Relaxed structures from a DFT study of Y on Mo's site in MoSe2 (P63/mmc)

They can include metastable forms and reference structures, such as a clean host or a free molecule. Learned potentials proposed many of the starting structures, and made any amorphous part.

A periodic cell (Mo17Se36Y, charge +1), relaxed in HSE06 with forces of up to 0.16 eV/Å left:
54
Lattice="9.916 0 0 4.958 8.5875 0 0 0 13.0926" pbc="T T T"
Se 1.825 0.845 1.567
Se 4.968 0.928 1.597
Se 8.11 0.863 1.561
Se 9.911 4.021 1.568
Se 8.287 6.697 1.586
Se 11.552 6.703 1.591
Se 3.272 3.794 1.669
Se 6.621 3.81 1.66
Se 4.958 6.686 1.657
Mo 3.394 1.836 3.277
Mo 6.528 1.862 3.273
Y 9.913 1.904 3.274
Mo 4.945 4.761 3.276
Mo 8.253 4.884 3.274
Mo 11.548 4.89 3.274
Mo 6.692 7.561 3.272
Mo 9.917 7.63 3.274
Mo 13.144 7.577 3.273
Se 3.269 3.8 4.88
Se 6.623 3.812 4.887
Se 4.958 6.689 4.891
Se 1.824 0.846 4.981
Se 4.968 0.929 4.95
Se 8.108 0.865 4.986
Se 9.912 4.021 4.978
Se 8.287 6.696 4.962
Se 11.552 6.707 4.956
Se 3.308 1.907 8.188
Se 6.61 1.908 8.188
Se 9.918 1.908 8.186
Se 4.956 4.768 8.186
Se 8.263 4.769 8.188
Se 11.569 4.77 8.186
Se 6.61 7.633 8.19
Se 9.917 7.636 8.19
Se 13.223 7.633 8.187
Mo 1.658 0.959 9.821
Mo 4.963 0.961 9.822
Mo 8.27 0.959 9.82
Mo 3.31 3.821 9.82
Mo 6.614 3.821 9.821
Mo 9.921 3.823 9.82
Mo 4.962 6.683 9.82
Mo 8.268 6.683 9.82
Mo 11.574 6.683 9.819
Se 3.305 1.909 11.455
Se 6.612 1.91 11.454
Se 9.917 1.91 11.455
Se 4.956 4.771 11.454
Se 8.262 4.772 11.451
Se 11.569 4.773 11.453
Se 6.609 7.634 11.452
Se 9.917 7.633 11.451
Se 13.221 7.634 11.452

A periodic cell (Mo17Se36Y, net moment 3 μB), relaxed in HSE06:
54
Lattice="9.916 0 0 4.958 8.5875 0 0 0 13.0926" pbc="T T T"
Se 1.817 0.859 1.552
Se 4.963 0.934 1.594
Se 8.111 0.867 1.554
Se 9.915 4.013 1.552
Se 8.289 6.697 1.596
Se 11.55 6.698 1.593
Se 3.287 3.808 1.658
Se 6.627 3.812 1.658
Se 4.96 6.699 1.659
Mo 3.385 1.855 3.27
Mo 6.525 1.859 3.27
Y 9.914 1.908 3.27
Mo 4.953 4.768 3.27
Mo 8.263 4.869 3.27
Mo 11.562 4.868 3.27
Mo 6.696 7.584 3.27
Mo 9.919 7.637 3.27
Mo 13.134 7.584 3.27
Se 4.964 0.933 4.946
Se 3.287 3.808 4.882
Se 6.628 3.811 4.882
Se 4.96 6.698 4.881
Se 8.289 6.696 4.944
Se 11.552 6.697 4.946
Se 1.818 0.858 4.987
Se 8.111 0.867 4.986
Se 9.915 4.012 4.988
Se 3.307 1.909 8.181
Se 6.611 1.909 8.181
Se 9.917 1.909 8.179
Se 4.958 4.771 8.178
Se 8.262 4.771 8.181
Se 11.57 4.771 8.18
Se 6.61 7.633 8.182
Se 9.916 7.634 8.182
Se 13.223 7.634 8.181
Mo 1.657 0.958 9.816
Mo 4.962 0.959 9.816
Mo 8.268 0.959 9.816
Mo 3.311 3.821 9.816
Mo 6.613 3.821 9.816
Mo 9.92 3.821 9.815
Mo 4.962 6.681 9.816
Mo 8.266 6.683 9.816
Mo 11.574 6.683 9.815
Se 8.262 4.771 11.45
Se 9.916 7.633 11.45
Se 3.306 1.91 11.451
Se 6.612 1.91 11.451
Se 9.917 1.909 11.453
Se 4.958 4.771 11.454
Se 11.57 4.772 11.45
Se 6.61 7.633 11.451
Se 13.222 7.633 11.45

A periodic cell (Mo17Se36Y, charge +1), relaxed in DD-RSH-CAM:
54
Lattice="9.916 0 0 4.958 8.5875 0 0 0 13.0926" pbc="T T T"
Se 1.819 0.843 1.559
Se 4.962 0.929 1.603
Se 8.109 0.861 1.559
Se 9.91 4.017 1.565
Se 8.289 6.697 1.591
Se 11.552 6.695 1.594
Se 3.285 3.801 1.665
Se 6.625 3.808 1.662
Se 4.958 6.687 1.656
Mo 3.38 1.853 3.275
Mo 6.529 1.86 3.273
Y 9.919 1.905 3.273
Mo 4.951 4.763 3.278
Mo 8.259 4.885 3.274
Mo 11.554 4.873 3.275
Mo 6.688 7.565 3.271
Mo 9.915 7.626 3.274
Mo 13.143 7.579 3.272
Se 4.96 0.932 4.944
Se 3.28 3.808 4.885
Se 6.626 3.812 4.885
Se 4.958 6.694 4.893
Se 1.82 0.846 4.987
Se 8.106 0.865 4.986
Se 9.908 4.015 4.982
Se 8.288 6.699 4.956
Se 11.551 6.701 4.953
Se 3.307 1.909 8.188
Se 6.61 1.908 8.188
Se 9.917 1.909 8.186
Se 4.957 4.769 8.187
Se 8.263 4.769 8.188
Se 11.567 4.77 8.186
Se 6.609 7.633 8.189
Se 9.915 7.636 8.19
Se 13.223 7.634 8.187
Mo 1.658 0.959 9.821
Mo 4.964 0.961 9.822
Mo 8.27 0.959 9.82
Mo 3.311 3.821 9.821
Mo 6.614 3.821 9.82
Mo 9.921 3.823 9.82
Mo 4.963 6.683 9.821
Mo 8.268 6.682 9.82
Mo 11.574 6.683 9.819
Se 3.304 1.908 11.454
Se 6.613 1.909 11.454
Se 9.916 1.909 11.454
Se 4.957 4.77 11.454
Se 8.262 4.771 11.451
Se 11.569 4.772 11.452
Se 6.61 7.633 11.451
Se 9.916 7.632 11.45
Se 13.221 7.634 11.452
